First-principles data

monoclinic Bi₂CdSe₄ (No. 12) was studied in r2SCAN+rVV10, where its computed minimum vertical gap between the valence and conduction bands equals 1.39 eV.

Within r2SCAN+rVV10, ε-molybdic oxide is found to have a computed minimum vertical gap between the valence and conduction bands of 3.20 eV. When MoO3 (orthorhombic alpha-MoO3, Pnma) is measured, the smallest direct gap is 3.2 eV (nanostructure, diffuse reflectance spectroscopy).